DFT results

Within r2SCAN meta-GGA, CsCo2S2 (space group No. 139) is found to have a V/N of 20.8 Å^3/atom.
Pd4Cu3In2 (space group C2/m) was studied in r2SCAN+SOC (remark: doubtful: it includes the strain energy of another functional's geometry), where its ΔH_f equals -0.34 eV atom⁻¹.
Within SOGGA, an aluminum-for-platinum substitution (AlPt) in BaPt4Ge12 (space group No. 204) (1 in 8) is found to have a N(E) within ~0.4 eV of E_F of 0.457 states/eV per atom.
La2C2N4ClF (space group No. 6) was studied in r2SCAN meta-GGA, where its arithmetic mean of the Voigt and Reuss shear moduli equals 33.87 GPa, its modulus of elasticity (Hill average) equals 89.13 GPa, its Poisson's ratio (Hill) equals 0.316, its longitudinal sound speed in the polycrystalline material equals 5.298 km/s, its isotropic aggregate V_S equals 2.749 km/s and its Debye temperature from elastic constants equals 369.2 K.
Within r2SCAN meta-GGA, a neutral Zn vacancy (next to 4 S) in Cd4Zn3S4Se3 (space group R3m) (42-atom cell) is found to have an avg. 1NN radial relaxation around the defect (+ outward, − inward) of 0.133 Å and a maximum atomic displacement in the host lattice of 0.266 Å.
A lithium-for-copper substitution (LiCu) in La2Ni3CuAs4 (space group No. 115) (1 in 4) was studied in HSE06 hybrid DFT, where its N(E) within ~0.4 eV of E_F equals 0.275 states/eV per atom.
Within TM, the neutral arsenic vacancy (VAs) in Sc2PAs (space group No. 166) (28-atom cell, from the pure elements) (remark: doubtful: it includes the strain energy of another functional's geometry) is found to have a defect formation enthalpy ΔH_f of 3.04 eV.
Within TM, the neutral strontium vacancy (VSr) in SrY3In4 (space group No. 123) (32-atom cell, from the pure elements) (remark: doubtful: it includes the strain energy of another functional's geometry) is found to have a defect formation enthalpy ΔH_f of 1.85 eV.
ZrPtSe4 (space group No. 12) was studied in HSE06+D3, where its theoretical E_gap equals 1.09 eV.
Within r2SCAN+SOC, a boron-for-silicon substitution (BSi) in high-pressure clinoenstatite (MgSiO3) (1 in 8) is found to have a cell spin magnetic moment of 1 μB, a maximum local spin moment of 0.673 μB and a maximum absolute local orbital moment of 0.003 μB.
H substituting for O (site 8 of 8) in BiNbO4 (space group P-1) (6.25% H) was studied in HSE06 hybrid DFT, where its theoretical largest gap near E_F equals 3.335 eV and its theoretical energy separation between the highest filled and lowest empty states equals 0.000 eV. Experimentally, BiNbO4 (P-1) has an optical gap of 3.36 eV (at an unstated temperature, by diffuse reflectance, on a polycrystal).
Within BEEF-vdW, Ag2In4AsPTe4 (space group C222) is found to have a ΔH_f of -0.24 eV atom⁻¹.